Simulation summary

BaNi₄O₈ (barium nickel oxide) (R3̄m) by PET-OMat-S (machine-learned potential) → V/N 13.9 Å^3/atom
Hf₄ZnAlN₂ (hafnium zinc aluminum nitride) (P6̄m2) by SevenNet-0 (machine-learned potential) → V/N 15.8 Å^3/atom
ordered Zn₀.₈Hg₀.₂O (I4/m) by DFT (LDA) → V/N 10.2 Å^3/atom
face-centered cubic silver, under biaxial strain of -0.75% in the (110) plane by DFT (r2SCAN) → V/N 17.2 Å^3/atom [lab value: unstrained Ag (Fm-3m): volume = 17.06 Å³/atom (diffraction)]
Sc₂SnS (scandium tin sulfide) (R3̄m) by DFT-PBEsol → V/N 20.1 Å^3/atom
Ca₆SnO₈ (calcium tin oxide) (Fm3̄m), 1.5 GPa by PET-OMat-S+D3(BJ) (machine-learned potential) → V/N 14.2 Å^3/atom
SrPtSi₂ (strontium platinum silicide) (R3̄m) by HISS → V/N 20.5 Å^3/atom
β-Si3N4 (P63/m), at 6 GPa by r2SCAN+rVV10 → V/N 10.1 Å^3/atom [lab value: Si3N4 (P63/m) at ambient pressure: volume = 10.40 Å³/atom (295 K, diffraction)]
ordered La₃As₀.₅P₁.₅ (Cm) by DFT-PBEsol → V/N 31.2 Å^3/atom
H8N2IBr (P4mm) by r2SCAN+D3(BJ) → V/N 12.3 Å^3/atom
SSe₂Te₃Zr₃ (P1) by HSE06+D3(BJ) → V/N 25.9 Å^3/atom
MgLaScCd intermetallic (F4̄3m) by HSE03 → V/N 26.9 Å^3/atom
SrPb₂SnO (strontium lead tin oxide) (P4/mmm) by DFT (LDA) → V/N 24.5 Å^3/atom
CuInZrSe₃ (copper indium zirconium selenide) (P2₁/m) by r2SCAN0 → V/N 24.7 Å^3/atom
Ta₅Cr intermetallic (P4/mmm) by r2SCAN+rVV10 → V/N 16.8 Å^3/atom
TiRh₂Al₃ intermetallic (P4/mmm) by DFT (r2SCAN) → V/N 14.2 Å^3/atom
BaLaPd₆Au₄ intermetallic (Immm) by DFT (r2SCAN) → V/N 20.0 Å^3/atom
Y₄Pt₃Pd intermetallic (P4/mmm) by hybrid DFT (HSE06) → V/N 21.2 Å^3/atom
LaCd₂ intermetallic (P6/mmm) by DFT (LDA) → V/N 24.9 Å^3/atom
CdIn₂N₄Si (I4̄2m) by mBEEF → V/N 13.7 Å^3/atom
Ti3PtSe8 (P-3m1) by rVV10 → V/N 22.6 Å^3/atom
ordered Al₀.₆Ga₀.₄P₀.₂As₀.₈ (Imm2) by hybrid DFT (HSE06) → V/N 22.4 Å^3/atom
SrZnS2O8 (P-3m1) by DFT (r2SCAN) → V/N 13.2 Å^3/atom
MoRhAl intermetallic (I4mm) by DFT (LDA) → V/N 13.8 Å^3/atom